DFT results

At the PET-MAD-S 1.6 (machine-learned potential) level, In6SbAs2P3 (space group P31m, No. 157) (+1% biaxial strain parallel to (0001)) (remark: without LO-TO splitting) shows a highest phonon wavenumber at q = 0 (without LO–TO splitting) of 299 cm^-1.
At the r²SCAN level, Ti4CN3 (space group Pm-3m, No. 221) (remark: without LO-TO splitting) shows a highest phonon wavenumber at q = 0 (without LO–TO splitting) of 618 cm^-1.
According to GGA-PBEsol, MnMgO3 (space group I4/mcm, No. 140) (remark: without LO-TO splitting) has a highest phonon wavenumber at q = 0 (without LO–TO splitting) of 872 cm^-1.
At the MACE-MPA-0 (machine-learned potential) level, Bi2NiZn (space group P-3m1, No. 164) (remark: without LO-TO splitting) shows a highest phonon wavenumber at q = 0 (without LO–TO splitting) of 161 cm^-1.
According to PBE+D3(BJ), Bi2Te3 (space group R-3m, No. 166) (-1.6% biaxial strain parallel to (0001)) (remark: without LO-TO splitting) has a highest phonon wavenumber at q = 0 (without LO–TO splitting) of 144 cm^-1. Measurements on unstrained Bi2Te3 (tetradymite, R-3m) find a highest zone-centre phonon of 134 cm⁻¹ (Raman spectroscopy).
At the GGA-PBE level, WC-type WN (+1.2% biaxial strain parallel to (0001)) (remark: without LO-TO splitting) shows a highest phonon wavenumber at q = 0 (without LO–TO splitting) of 455 cm^-1.
At the PET-OMat-S+D3(BJ) (machine-learned potential) level, Cd4SSe2Te (space group Pm, No. 6) (remark: without LO-TO splitting) shows a highest phonon wavenumber at q = 0 (without LO–TO splitting) of 263 cm^-1.
At the GFN1-xTB (tight binding) level, Ga2AlAs3 (space group P3m1) (+2% uniaxial strain along [11-20]) (remark: without LO-TO splitting) shows a highest phonon wavenumber at q = 0 (without LO–TO splitting) of 326 cm^-1.
According to DFT-LDA, Sc2LaS4I (space group P4/mmm, No. 123) (remark: without LO-TO splitting) has a highest phonon wavenumber at q = 0 (without LO–TO splitting) of 331 cm^-1.
At the MACE-MPA-0 (machine-learned potential) level, Y2GeSiO7 (space group Pm) (remark: without LO-TO splitting) shows a highest phonon wavenumber at q = 0 (without LO–TO splitting) of 948 cm^-1.
According to Tersoff (force field), wurtzite SiGe (+1% biaxial strain parallel to (0001)) (remark: without LO-TO splitting) has a highest phonon wavenumber at q = 0 (without LO–TO splitting) of 442 cm^-1. Measurements on Si0.5Ge0.5 (diamond-type random alloy, Fd-3m) find a highest zone-centre phonon of 490 cm⁻¹ (film, 300 K, Raman scattering).
At the Stillinger-Weber (force field) level, Zn3Cd2SeTe4 (space group Imm2, No. 44) (remark: without LO-TO splitting) shows a highest phonon wavenumber at q = 0 (without LO–TO splitting) of 294 cm^-1.
At the GGA-PBE level, a freestanding sheet of GaS (remark: without LO-TO splitting) shows a highest phonon wavenumber at q = 0 (without LO–TO splitting) of 348 cm^-1.
According to GFN1-xTB (tight binding), Si5Ge3 (space group P-43m) (at 1.5 GPa) (remark: without LO-TO splitting) has a highest phonon wavenumber at q = 0 (without LO–TO splitting) of 427 cm^-1.
At the SevenNet-0+D3(BJ) (machine-learned potential) level, HgCdTe2 (space group P-4m2, No. 115) (+1% biaxial strain parallel to (100)) (remark: without LO-TO splitting) shows a highest phonon wavenumber at q = 0 (without LO–TO splitting) of 144 cm^-1.
According to MACE-MPA-0+D3(BJ) (machine-learned potential), SnAl2MgO6 (space group R32, No. 155) (remark: without LO-TO splitting) has a highest phonon wavenumber at q = 0 (without LO–TO splitting) of 729 cm^-1.
At the PET-OMAD-S (machine-learned potential) level, AlSc4InSb6 (space group Cm, No. 8) (remark: without LO-TO splitting) shows a highest phonon wavenumber at q = 0 (without LO–TO splitting) of 283 cm^-1.
At the DFT-LDA level, Si2N2O (space group Cmc2_1, No. 36) (+1% biaxial strain parallel to (001)) (remark: without LO-TO splitting) shows a highest phonon wavenumber at q = 0 (without LO–TO splitting) of 1059 cm^-1.
At the SevenNet-l3i5+D3(BJ) (machine-learned potential) level, TiHfSr2O6 (space group I4/m, No. 87) (remark: without LO-TO splitting) shows a highest phonon wavenumber at q = 0 (without LO–TO splitting) of 815 cm^-1.
At the GGA-PBEsol level, Sn2KRbO3 (space group R-3m, No. 166) ((0001) plane strained biaxially by +1%, remaining dimensions unchanged) (remark: without LO-TO splitting) shows a highest phonon wavenumber at q = 0 (without LO–TO splitting) of 662 cm^-1.
At the GGA-PBE level, TiVC2 (space group P4/mmm) (remark: without LO-TO splitting) shows a highest phonon wavenumber at q = 0 (without LO–TO splitting) of 673 cm^-1.
At the GGA-PBEsol level, CoSe (space group P6_3/mmc, No. 194) (ε_[0001] = -3.6%, uniaxial) (remark: without LO-TO splitting) shows a highest phonon wavenumber at q = 0 (without LO–TO splitting) of 301 cm^-1.
At the CHGNet 0.3.0+D3(BJ) (machine-learned potential) level, S (space group P3_121, No. 152) (remark: without LO-TO splitting) shows a highest phonon wavenumber at q = 0 (without LO–TO splitting) of 474 cm^-1. When S (Fddd) is measured, the highest zone-centre phonon is 477 cm⁻¹ (the highest of the modes with A_g symmetry, below 20 K, by vibrational spectroscopy).
At the DFT-LDA level, GaIn4NAs4 (space group I4mm, No. 107) (remark: without LO-TO splitting) shows a highest phonon wavenumber at q = 0 (without LO–TO splitting) of 572 cm^-1.